Computed values

[DFT (PBEsol)] tetragonal Sr2TiVO6 (P4/mmm): formation energy = -3.07 eV/atom
[r²SCAN+D3(BJ)] CuI (P3m1), -1% biaxial strain in the (0001) plane: lattice constant a = 4.056 Å, lattice constant c = 21.61 Å, density = 6.162 g/cm³, mean distance to the nearest neighbour = 2.582 Å, shortest distance from I to its first shell of neighbours = 2.581 Å, longest distance from I to its first shell of neighbours = 2.657 Å [experiment: unstrained CuI (cubic, F-43m): density 5.67 g/cm³ (298 K)]
[DFT (PBEsol)] InAlN2 (P3m1): calculated band gap = 0.81 eV [experiment: Al0.5In0.5N (alloy, wurtzite, P63mc): optical gap 2.56 eV (film, sputtered on sapphire, degenerate n-type 10^20-10^21 cm-3, Burstein-Moss shifted)]
[GFN1-xTB (tight binding)] trigonal ordered Ge0.875Sn0.125 (P3m1), -3% biaxial strain in the (0001) plane (remark: without LO-TO splitting): highest zone-center phonon = 254 cm-1 [experiment: Ge0.875Sn0.125 (alloy, diamond cubic, biaxially strained, Fd-3m): highest zone-centre phonon 291.1 cm⁻¹ (film, 300 K, Raman spectroscopy)]
[DFT (PBE)] cubic NaSbF6 (sodium hexafluoroantimonate(V)) (Fm-3m), +0.8% uniaxial strain along [110]: electron effective mass = 0.90 m_e
[WC] Al (I-43d): density of states within about 0.2 eV of the Fermi level = 0.414 states/eV per atom
[DFT (r2SCAN)] orthorhombic MgSiAs2O8 (Amm2), -1% uniaxial strain along [010]: electron effective mass = 0.42 m_e
[Stillinger-Weber (force field)] trigonal ordered Hg0.5Zn0.5Se (P3m1): elastic constant C44 = 18.42 GPa, Poisson's ratio (Hill average) = 0.328, longitudinal speed of sound in a polycrystal = 3.597 km/s, transverse speed of sound in a polycrystal = 1.821 km/s, elastic Debye temperature = 207.0 K
[PET-OMat-S (machine-learned potential)] tetragonal ZrRuCoSi2 (I-4m2): volume = 14.7 Å³/atom
[PET-MAD-S 1.6 (machine-learned potential)] tetragonal KCuNbN2 (P-4m2), +0.8% biaxial strain in the (100) plane: energy relative to the unstrained cell = 0.223 meV/atom, mean in-plane stress, positive in tension = 0.430 GPa
[DFT (r2SCAN)] W2TeO9 (Cm) (remark: doubtful: it includes the strain energy of another functional's geometry): energy relative to the Cmmm order = -12.42 meV/atom
[DFT (r2SCAN)] WMoS4, sheet, +1.5% biaxial strain in its plane: ionization potential = 5.93 eV
[revTPSS] InGaNSb (Pm): density of states within about 0.2 eV of the Fermi level = 0.204 states/eV per atom
[DFT (PBEsol)] Na3Cl2Br (P-6m2), -3% biaxial strain in the (0001) plane: calculated band gap = 3.77 eV
[rev-vdW-DF2] trigonal SnWTe4 (P3m1): density of states within about 0.2 eV of the Fermi level = 0.587 states/eV per atom
[DFT (LDA)] trigonal TiWCN (P3m1), -3% uniaxial strain along [0001]: density of states within about 0.2 eV of the Fermi level = 0.507 states/eV per atom, mean Fermi velocity = 2.494 10⁵ m/s, largest spin moment on one atom = 0.000 μB, energy relative to the unstrained cell = 23.98 meV/atom, uniaxial stress, positive in tension = -26.91 GPa